DFT results

PBEsol predicts that L10 NiFe (P4/mmm) has an energy of formation of -0.05 eV per atom.
PBEsol gives MoAg (Pm3̄m) an energy of formation of 0.94 eV per atom.
SevenNet-0 (machine-learned potential) predicts that Sr2RuNbO6 (C2/m) has an energy of formation of -2.39 eV per atom.
Measurements on CoSi (P213) find a formation enthalpy of -100 kJ/mol (298 K). r2SCAN predicts that B2 CoSi has an energy of formation of -0.32 eV per atom.
PET-MAD-S 1.6 (machine-learned potential) predicts that TaHfPt₂Te₈ (P2/m) (remark: doubtful: it relaxed to a cell whose proportions differ from the given one's by over 8%) has an energy of formation of -0.47 eV per atom.
PET-OMat-S (machine-learned potential) gives CoPtCu (P3m1) an energy of formation of 0.01 eV per atom.
PBE gives MgCu₃ (Cmmm) an energy of formation of 0.00 eV per atom.
PBEsol gives MnPtNi₆ (P4/mmm) an energy of formation of -0.06 eV per atom.
PET-OMat-S (machine-learned potential) predicts that HfZr₂CN₂ (Immm) has an energy of formation of -1.57 eV per atom.
LAK predicts that HfTiW₂Si₄ (Pm) (remark: doubtful: it includes the strain energy of another functional's geometry) has an energy of formation of -0.25 eV per atom.
SevenNet-0+D3(BJ) (machine-learned potential) gives HfZr₂TiS₈ (I4̄2m) an energy of formation of -1.47 eV per atom.
r2SCAN gives a sheet of ZrSnSe4 (remark: doubtful: it includes the strain energy of another functional's geometry) an energy of formation of -0.92 eV per atom.
In experiments on NaSeH (II, R-3m), the formation enthalpy is -116.3 kJ/mol. r2SCAN predicts that NaSeH (Pbcm) (remark: doubtful: it includes the strain energy of another functional's geometry) has an energy of formation of -0.69 eV per atom.
revPBE gives Zr₂Nb₂CrC₅ (R3̄m) (remark: doubtful) an energy of formation of -0.56 eV per atom.
SevenNet-l3i5 (machine-learned potential) gives SrSbP (P4/nmm) an energy of formation of -0.71 eV per atom.
PBEsol gives Na₂GeO₃ (Cmc2₁) an energy of formation of -1.85 eV per atom.
PBE predicts that TiSiN (I4̄m2) has an energy of formation of -0.54 eV per atom.
PET-OMat-S (machine-learned potential) gives Mn₂PdNi₅ (Pmmm) an energy of formation of -0.12 eV per atom.
PBEsol gives RhAgCu₂ (Pmm2) an energy of formation of 0.18 eV per atom.
In the lab, LiNbO3 (rhombohedral, R3c) shows a formation enthalpy of -1342 kJ/mol (powder, 298 K, oxide melt solution calorimetry with thermochemical cycle). PBE gives ilmenite-type LiNbO3 (R-3) an energy of formation of -2.60 eV per atom.
PBE predicts that FeNiSb₆ (C2/m) has an energy of formation of -0.14 eV per atom.
PBEsol gives Co₃PbN (Pm3̄m) an energy of formation of 0.11 eV per atom.
TPSS predicts that TaRu₃C₄ (Cmmm) (remark: doubtful: it includes the strain energy of another functional's geometry) has an energy of formation of 0.47 eV per atom.
TPSS gives K₂TaNbO₆ (Fm3̄m) (remark: doubtful: it includes the strain energy of another functional's geometry) an energy of formation of -2.54 eV per atom.